DFT results

[r²SCAN] rock-salt yttrium(III) nitride: cell volume per atom = 15 Å³/atom [experimental value: volume 14.50 Å³/atom (diffraction)]
[r²SCAN] Ca4SbBr5 in C2/m: formation energy from the elements = -2.1 eV atom⁻¹
[GGA-PBEsol] MoMnF5 in C2/c: formation energy from the elements = -2.1 eV atom⁻¹
[HSEsol] W6Fe7 in R-3m: net spin moment = 1.4 Bohr magnetons per atom
[MACE-MPA-0 (machine-learned potential)] Y4Hf2As5P in Cm, uniaxial strain ∥ [010]: -1.2%: E_strain = 1.324 meV per atom, applied uniaxial stress (σ > 0 for tension) = -1.578 GPa
[MACE-MPA-0 (machine-learned potential)] ZrTiMn2Co2 in Imm2: energy relative to the ordered P-4m2 structure = -17.50 meV per atom
[r²SCAN+SOC] Zr2TaVGe2 in Immm: electronic DOS in a window of about ±0.2 eV centered on the Fermi energy = 0.464 states/eV per atom
[DD-RSH-CAM] LiMgFeO3 in Imm2, +1.5% uniaxial strain along [001]: net spin moment = 0.0 Bohr magnetons per atom
[GGA-PBEsol] UPtSn in F-43m: unit-cell parameter a = 6.568 angstrom, D_calc = 12.94 g cm⁻³, average nearest-neighbour interatomic distance = 2.844 angstrom [experimental value: a = 6.617 Å (MgAgAs type, X-ray diffraction)]
[EAM (force field)] Pd7Pb in Fm-3m, on the lattice of Ag7Pb: B0 = 65 GPa
[r²SCAN] InGaP2 in R3m, R3m order with 38% unlike pairs: formation energy from the elements = -0.4 eV atom⁻¹
[r²SCAN] Pd8Ga6SnGe in R3, -0.5% (0001) biaxial strain: εzz (z normal to the (0001) plane) = 0.501 %